Within OFR2, Au3AgBi2In2 (Pmmm, no. 47) (remark: doubtful: it includes the strain energy of another functional's geometry) is found to have a mixing energy relative to Au3Ag3In2 and Au3Bi3In2 in the Pmmm structure of 50.69 meV/atom. Within PBEsol, a neutral Zr antisite on the Ta site in ScZrTaO6 (P42nm, no. 102) (36-atom supercell) is found to have a calculated widest band gap in the vicinity of the Fermi level of 3.479 eV and a calculated highest occupied to lowest unoccupied eigenvalue gap of 0.000 eV. A neutral native Se interstitial in ScSbSe2Te (P1, no. 1) (vs. pure elements, 40 atoms/cell) was studied in optB86b-vdW (remark: doubtful: it includes the strain energy of another functional's geometry), where its energy of formation equals 1.0 eV. A neutral Te vacancy defect in Mo2SSe2Te (Pmn21, no. 31) (vs. pure elements, 24 atoms/cell) was studied in MS-B86bl (remark: doubtful: it includes the strain energy of another functional's geometry), where its energy of formation equals 2.0 eV. In the lab, KGdS2 (R-3m) shows a volume of 26.20 Å³/atom (303 K, diffraction). Within MACE-MPA-0 (machine-learned potential), KGdS2 (R-3m, no. 166) is found to have an atomic volume of 27 Å³ per atom. Cu replacing Fe in V2MoFe (P4/mmm, no. 123) (1 in every 8 substituted) was studied in HSE06 (remark: doubtful: the reference from which the result counts may be unsound), where its energy of substitution equals -0.1 eV. Within vdW-DF3-opt1, Pt2Ni2Cu2Al9 (P-3m1) is found to have an electronic density of states near the Fermi level (within about 0.4 eV) of 0.214 states/eV per atom. A neutral Zn antisite on the Sn site in La2Zn5Sn (P21/m, no. 11) (vs. pure elements, 32 atoms/cell) was studied in vdW-DF2 (remark: doubtful: it includes the strain energy of another functional's geometry), where its energy of formation equals 0.2 eV.